Computed values

rhombohedral NbLiO3 in #160 was studied in HSE06, where its cell volume per atom equals 12.3 A^3/atom. In experiments on NbLiO3 (R3c), the volume is 10.55 Å³/atom (diffraction). orthorhombic CuSrSe2 in #63 was studied in MACE-MPA-0 (machine-learned potential), where its cell volume per atom equals 26.7 A^3/atom.